Calculated properties

Sc2VPO8 (Amm2) / SevenNet-0 (machine-learned potential) / Voigt–Reuss–Hill shear modulus 44.60 GPa / Hill Young's modulus EH 112.3 GPa / isotropic Poisson ratio (VRH) 0.259 / longitudinal wave velocity of the polycrystalline aggregate 6.511 km/s / vt (polycrystal) 3.712 km/s / θD from elastic constants 524.8 K
NbCu₂Co (P4/mmm, tetragonal) / PET-OMat-S (machine-learned potential) / heat of formation 0.16 eV per atom
Zn₃SiO₂F₆ (P3̄m1, trigonal) / HSE06+D3 / theoretical density 4.103 g/cm^3 / ⟨dNN⟩ 1.756 Å / cell parameter a 6.127 Å / c 4.609 Å / ⟨d⟩ from the O site to its 3 NNs 1.839 Å
MnAgCuAl (F4̄3m, cubic) / DFT-LDA / mL (most magnetic element) 0.009 Bohr magnetons
beta-Zr (Im-3m) / DFT (r2SCAN) / theoretical density 6.610 g/cm^3 / ⟨dNN⟩ 3.099 Å / cell parameter a 3.579 Å / ⟨d⟩ from the Zr site to its 8 NNs 3.099 Å; vs measured: density = 6.44 g/cm³ (β, bcc, high-temperature phase), a = 3.609 Å (β, bcc, above 863 C)
AuAg₂Sn₄ (C2/m, monoclinic), +3% biaxial strain in the (001) plane / DFT (r2SCAN) / longest Au–neighbour distance in the first coordination sphere 3.046 Å / (001) out-of-plane strain -3.138 %
FeCo₂Sn (P4/mmm, tetragonal), +1.6% biaxial strain in the (001) plane, other dimensions held / optPBE-vdW / net spin moment 1.37 Bohr magnetons per atom; vs measured: FeCo2Sn (Fm-3m): saturation moment per atom = 1.295 μB (film, 5 K, magnetometry)
Eu2BiSb2 (Immm), at 2 GPa / DFT (r2SCAN) / net spin moment 2.73 Bohr magnetons per atom
MgGeO₃ (P2₁/m, monoclinic) / r2SCAN+D3(BJ) / electron band mass 0.38 m0
BaCaMnO₄ (I4mm, tetragonal), +1.5% uniaxial strain along [001], other dimensions held / r2SCAN-L / net spin moment 0.00 Bohr magnetons per atom
Ta₄W₅ (P3̄m1, trigonal) / optB88-vdW / density of states N(E) averaged over approximately EF ± 0.2 eV 0.634 states/eV per atom
MgZnCu₂N (P4/mmm, tetragonal) / MACE-MPA-0 (machine-learned potential) (remark: doubtful: it relaxed to a cell whose proportions differ from the given one's by over 8%) / V/N 13.4 Å^3/atom